Calculated properties

According to MACE-MPA-0 (machine-learned potential), hexagonal CaCdPb [P-62m, no. 189] has a volume of 28 Å³ per atom.

According to GFN1-xTB (tight binding), monoclinic SnSi₆C₃ [Cm, no. 8] (under 9 GPa pressure) has a volume of 13 Å³ per atom.

According to DFT-r2SCAN, zinc-blende ZnSe has a volume of 23 Å³ per atom. Measurements on ZnSe (F-43m) find a volume of 22.55 Å³/atom (diffraction).

According to DFT-PBE, beta-Ti (under 3 GPa pressure) has a volume of 17 Å³ per atom. Experiment gives Ti (Im-3m) at ambient pressure a volume of 17.68 Å³/atom (298 K, diffraction).

At the DFT-PBEsol level, rhombohedral ZnNi₃O₄ [R-3m, no. 166] (ε_biax = -1% in the (0001) plane) shows a volume of 9 Å³ per atom.

According to MACE-MPA-0 (machine-learned potential), monoclinic Sr₄RhSbO₈ [C2/m, no. 12] has a volume of 15 Å³ per atom.

At the PBE+D3(BJ) level, LuCuF2Cl2 [P4mm] shows a volume of 17 Å³ per atom.

At the MACE-MPA-0 (machine-learned potential) level, cubic SnSi₂ [Fm-3m, no. 225] shows a volume of 22 Å³ per atom.

According to DFT-r2SCAN, Ge3C5 [P-43m] has a volume of 10 Å³ per atom.

According to PET-OMAD-S (machine-learned potential), tetragonal Ba₂SnTiO₆ [P4/mmm, no. 123] (ε_biax = +0.8% in the (001) plane) has a volume of 13 Å³ per atom.

At the DFT (LDA) level, trigonal Pb₆S₅Se [P-3m1, no. 164] shows a volume of 25 Å³ per atom.

At the MACE-MPA-0 (machine-learned potential) level, rhombohedral CdCN₂ [R-3m, no. 166] shows a volume of 14 Å³ per atom. As measured, it has a volume of 13.10 Å³/atom (diffraction).

At the SevenNet-0 (machine-learned potential) level, trigonal AuCu₅I₆ [P3m1, no. 156] shows a volume of 29 Å³ per atom.

At the Tersoff (force field) level, moissanite-6H (SiC) (ε_biax = +2.4% in the (11-20) plane) shows a volume of 11 Å³ per atom. When unstrained SiC (6-layer polytype, P63mc) is measured, the volume is 10.36 Å³/atom (diffraction).

According to MS2, tetragonal CdZnTe₂ [P-4m2, no. 115] (uniaxial strain ε = +1.6% along [001]) has a volume of 31 Å³ per atom.

At the DFT-PBE level, α-quartz SiO2 [P3221] (-3% biaxial strain in the (0001) plane) shows a volume of 13 Å³ per atom. Experimentally, unstrained SiO2 (P3221) has a volume of 12.55 Å³/atom (diffraction).

At the PBE+D3(BJ) level, WMoS4 [P-6m2] shows a volume of 17 Å³ per atom.

At the DFT-r2SCAN level, monoclinic Ag₃AsS₃ [C2/c, no. 15] (uniaxial strain ε = -2% along [001]) shows a volume of 22 Å³ per atom. Measurements on unstrained Ag3AsS3 (C2/c) find a volume of 21.45 Å³/atom (diffraction).

At the DFT-PBE level, hexagonal NaS [P6₃/mmc, no. 194] shows a volume of 28 Å³ per atom. In the lab, NaS (R-3m) shows a volume of 26.23 Å³/atom (diffraction).

At the DFT-PBE level, rutile-type BeF₂ [P4₂/mnm, no. 136] shows a volume of 8 Å³ per atom. In experiments on BeF2 (P6222), the volume is 12.43 Å³/atom (diffraction).

According to PBE+D3(BJ), BiNbTe4 [P21/m] (at 1 GPa) has a volume of 28 Å³ per atom.

At the EAM (force field) level, tetragonal MgAl [P4/mmm, no. 123] shows a volume of 19 Å³ per atom.

According to GFN1-xTB (tight binding), trigonal Ga₃P₂As [P3m1, no. 156] (ε_biax = +0.8% in the (0001) plane) has a volume of 23 Å³ per atom.

At the PET-OMat-S (machine-learned potential) level, tetragonal spinel ZnMn₂O₄ (uniaxial strain ε = -2.4% along [001]) (remark: not the ground state) shows a volume of 11 Å³ per atom. In experiments on unstrained ZnMn2O4 (I41/amd), the volume is 10.80 Å³/atom (diffraction).